Within evGW0@PBEsol, rhombohedral MgCdSeTe [R3m] (biaxial ε<sub>∥</sub> = +2%, (10-10) plane) is found to have a computed E<sub>g</sub>^dir of 1.699 eV.
Within LDA, tetragonal ordered CdSe<sub>0.2</sub>Te<sub>0.8</sub> [I-4] (sheared by +4.5% between the [110] and [001] axes) is found to have a computed E<sub>g</sub>^dir of 0.329 eV. Experiment gives unstrained CdSe0.2Te0.8 (alloy, F-43m) a band gap of 1.43 eV (photoluminescence).
Within r2SCAN0, ScAlN2 [C2/m] (on the lattice of GaAlN2) is found to have a computed E<sub>g</sub>^dir of 3.865 eV.
Within HSE06, orthorhombic Cd<sub>3</sub>HgSe<sub>2</sub>Te<sub>2</sub> [Amm2] is found to have a computed E<sub>g</sub>^dir of 0.849 eV and a median optical transition energy of 5.045 eV.
Within HSE06, hexagonal LiBa<sub>2</sub>CuAs<sub>2</sub> [P-6m2] is found to have a computed E<sub>g</sub>^dir of 1.154 eV.
Within HSE06, orthorhombic SnTiO<sub>3</sub> [Amm2] (same cell size and shape as GeTiO<sub>3</sub>) is found to have a computed E<sub>g</sub>^dir of 2.811 eV.
YIn3AlN5 [R3m] was studied in HISS, where its computed E<sub>g</sub>^dir equals 2.022 eV and its hole eff. mass (directional harmonic avg.) equals 0.572 m_e.
Within r²SCAN, Pb2SrCaS4 [P2/m] is found to have a computed E<sub>g</sub>^dir of 2.111 eV.
4H-SnS<sub>2</sub> was studied in TASK, where its computed E<sub>g</sub>^dir equals 2.385 eV. Experiment gives SnS2 (CdI2 type, P-3m1) a smallest direct gap of 2.88 eV (single crystal, forbidden direct transitions, optical absorption).
orthorhombic ordered GeSe<sub>0.25</sub>Te<sub>0.75</sub> [Pmc2<sub>1</sub>] (+3% equibiaxial strain in (001), other strain components zero) was studied in GW (G0W0@r2SCAN), where its computed E<sub>g</sub>^dir equals 0.785 eV.
Within HSE06+D3, cubic Kr [Fm-3m] (biaxial ε<sub>∥</sub> = +2%, (111) plane) is found to have a computed E<sub>g</sub>^dir of 8.617 eV and a hole eff. mass (directional harmonic avg.) of 2.872 m_e. Experiment gives unstrained Kr (solid, Fm-3m) a band gap of 11.7 eV.
Within LDA, orthorhombic ordered AlP<sub>0.4</sub>As<sub>0.6</sub> [Imm2] is found to have a computed E<sub>g</sub>^dir of 1.272 eV.
Within HSE06, orthorhombic MgPb<sub>2</sub>ZnTe<sub>4</sub> [Pmm2] is found to have a computed E<sub>g</sub>^dir of 1.306 eV.
tetragonal LiLa<sub>2</sub>AuO<sub>2</sub>S<sub>2</sub> [P-4m2] was studied in HSE06, where its computed E<sub>g</sub>^dir equals 2.439 eV and its hole eff. mass (directional harmonic avg.) equals 0.664 m_e.
In7P3As3Sb [Imm2] (+3.38% shear strain between [100] and [001]) was studied in HSE06, where its computed E<sub>g</sub>^dir equals 0.474 eV.
Within HSE06+D3, monoclinic ScBr<sub>2</sub>I [C2/m] is found to have a computed E<sub>g</sub>^dir of 3.867 eV and a hole eff. mass (directional harmonic avg.) of 0.791 m_e.
Within HSE06, trigonal Ge<sub>2</sub>Zn<sub>2</sub>SeTe<sub>3</sub> [P3m1] is found to have a computed E<sub>g</sub>^dir of 0.502 eV.
rhombohedral SrPb<sub>2</sub>Br<sub>6</sub> [R-3m] (same cell size and shape as CaPb<sub>2</sub>Br<sub>6</sub>) was studied in LDA, where its computed E<sub>g</sub>^dir equals 2.402 eV.
Within HSE06, wurtzite ZnS is found to have a computed E<sub>g</sub>^dir of 3.363 eV. In experiments on ZnS (P63mc), the band gap is 3.91 eV (2H, 2 K, gap at Gamma).
orthorhombic Au<sub>2</sub>SiSe<sub>2</sub>S [Cmc2<sub>1</sub>] was studied in RS-DDH, where its computed E<sub>g</sub>^dir equals 2.363 eV.
Within HSE06+D3(BJ), monoclinic C<sub>2</sub>H<sub>3</sub>AuClN [P2<sub>1</sub>/m] is found to have a computed E<sub>g</sub>^dir of 4.623 eV and a median optical transition energy of 9.469 eV.
Within WC, rhombohedral BiFeO3 [R3c] (+1% biaxial strain in the (11-20) plane) is found to have a computed E<sub>g</sub>^dir of 0.852 eV.
monoclinic Sr<sub>5</sub>CaO<sub>6</sub> [C2/m] was studied in PBEsol+D3(BJ), where its computed E<sub>g</sub>^dir equals 3.376 eV.
C6F2N4S2 [P21/c] (at 6 GPa) was studied in LDA, where its computed E<sub>g</sub>^dir equals 1.321 eV.
CsLiTeBr4Cl2 [C2] was studied in AM05, where its computed E<sub>g</sub>^dir equals 2.790 eV.
Within HSE06, cubic PbZrSe<sub>3</sub> [Pm-3m] is found to have a computed E<sub>g</sub>^dir of 0.913 eV and a median optical transition energy of 2.853 eV.
trigonal BaTiSe<sub>3</sub> [P3m1] (sheared by +3% between the [0001] and [11-20] axes) was studied in PBE0, where its computed E<sub>g</sub>^dir equals 1.971 eV. Experimentally, unstrained BaTiSe3 (P31c) has a band gap of 0.2 eV (lowest absorption edge in polarised infrared transmission).
Within r²SCAN, orthorhombic RuGa<sub>2</sub> [Fddd] (biaxial ε<sub>∥</sub> = +0.5%, (001) plane) is found to have a computed E<sub>g</sub>^dir of 1.160 eV.
Within HSE06, hexagonal ScSF [P6<sub>3</sub>/mmc] is found to have a computed E<sub>g</sub>^dir of 2.565 eV.
orthorhombic Ba<sub>5</sub>SrTi<sub>4</sub>O<sub>14</sub> [Amm2] (+1% [001] uniaxial strain) was studied in PBEsol, where its computed E<sub>g</sub>^dir equals 1.909 eV.
tetragonal MgAu<sub>2</sub>F<sub>12</sub> [P-4m2] (pressure: 1.5 GPa) was studied in LDA, where its computed E<sub>g</sub>^dir equals 0.891 eV.
RbKZnTe [F-43m] was studied in r²SCAN, where its computed E<sub>g</sub>^dir equals 2.062 eV.